Simulation summary

In experiments on BP (F-43m), the shear modulus is 136 GPa, the Young's modulus is 324 GPa, the C11 is 354 GPa (single crystal, picosecond interferometry at room temperature), the C12 is 100 GPa (zincblende, 298 K, Brillouin scattering), the C44 is 190 GPa (single crystal, picosecond interferometry at room temperature) and the Poisson's ratio is 0.19.
Q: What does revPBE+D3 give for zinc-blende BP in F-43m?
A: The shear modulus (Hill average) is 165.2 GPa, the Young's modulus (Hill average) is 371.0 GPa, the elastic constant C11 is 343.1 GPa, the elastic constant C12 is 74.66 GPa, the elastic constant C44 is 189.7 GPa and the Poisson's ratio (Hill average) is 0.123.

Q: What does PBE give for WMoSi4 in P2?
A: The shear modulus (Hill average) is 149.3 GPa, the Young's modulus (Hill average) is 363.4 GPa and the Poisson's ratio (Hill average) is 0.217.

Q: What does PBEsol give for YScF6 in Fm-3m?
A: The shear modulus (Hill average) is 35.36 GPa, the Young's modulus (Hill average) is 93.40 GPa, the highest zone-centre vibration of the computed cell is 615.2 cm⁻¹, the energy of mixing from ScF3 and YF3 in the Pm-3m structure is -2.524 meV/atom and the Poisson's ratio (Hill average) is 0.321.

Task: estimate the PET-OMat-S (machine-learned potential) result for CuZnS4 in P2_1/c.
Answer: shear modulus (Hill average) 24.61 GPa and Young's modulus (Hill average) 66.11 GPa

Q: What does GFN1-xTB (tight binding) give for In2GaN3 in Cmc2_1?
A: The shear modulus (Hill average) is 34.47 GPa and the Young's modulus (Hill average) is 90.93 GPa.

Task: estimate the SevenNet-l3i5 (machine-learned potential) result for NbSiC2 in P6_3mc.
Answer: shear modulus (Hill average) 65.13 GPa, Young's modulus (Hill average) 176.3 GPa, elastic constant C11 310.0 GPa, elastic constant C12 135.5 GPa, elastic constant C13 148.2 GPa and elastic constant C33 317.9 GPa

Task: estimate the PBE+D3 result for CuAu-ordered AlInAs2 in P-4m2.
Answer: shear modulus (Hill average) 32.18 GPa, Young's modulus (Hill average) 82.25 GPa, energy of mixing from InAs and AlAs in the F-43m structure 12.03 meV/atom, Poisson's ratio (Hill average) 0.278, longitudinal speed of sound in a polycrystal 4.762 km/s and transverse speed of sound in a polycrystal 2.641 km/s

Task: estimate the PBE result for In2GaAlSb4 in R3m (remark: doubtful).
Answer: shear modulus (Hill average) 20.29 GPa, Young's modulus (Hill average) 52.22 GPa, elastic constant C11 69.84 GPa, elastic constant C12 30.96 GPa, elastic constant C13 21.39 GPa and elastic constant C33 81.06 GPa

Q: What does SevenNet-0 (machine-learned potential) give for PdNi in Pmmn?
A: The shear modulus (Hill average) is 46.54 GPa, the Young's modulus (Hill average) is 129.0 GPa, the Poisson's ratio (Hill average) is 0.386, the longitudinal speed of sound in a polycrystal is 4.926 km/s, the transverse speed of sound in a polycrystal is 2.124 km/s and the elastic Debye temperature is 301.6 K.

Q: What does PBE give for Si4SnGe3 in Fmm2?
A: The shear modulus (Hill average) is 48.94 GPa, the Young's modulus (Hill average) is 118.6 GPa and the energy of mixing from SiGe and SiSn in the Pmma structure is 8.050 meV/atom.

Task: estimate the SevenNet-l3i5 (machine-learned potential) result for LaNiPt4 in Cmmm.
Answer: shear modulus (Hill average) 55.16 GPa, Young's modulus (Hill average) 148.7 GPa, highest zone-centre vibration of the computed cell 248.7 cm⁻¹, energy of mixing from LaNi5 and LaPt5 in the P6/mmm structure -30.20 meV/atom, Poisson's ratio (Hill average) 0.348 and longitudinal speed of sound in a polycrystal 3.984 km/s

Q: What does PET-OMAD-S (machine-learned potential) give for YInSc4Al4N10 in P-1?
A: The shear modulus (Hill average) is 135.4 GPa, the Young's modulus (Hill average) is 329.5 GPa, the highest zone-centre vibration of the computed cell is 678.5 cm⁻¹ and the energy of mixing from YSc2Al2N5 and InSc2Al2N5 in the C2/m structure is -1.163 meV/atom.